Calculated properties

DFT (r2SCAN) predicts that Cd2Al2Te5 (space group P1) has an average volume per atom of 33.3 A^3/atom.
HSEsol gives SiPN (space group Pnma) an average volume per atom of 13.8 A^3/atom.
DFT (PBE) gives MgFe6Ge4 (space group #166) an average volume per atom of 13.2 A^3/atom.
DFT (r2SCAN) gives ThO2 (space group Fm-3m) an average volume per atom of 14.7 A^3/atom. In the lab, it shows a volume of 14.57 Å³/atom (diffraction).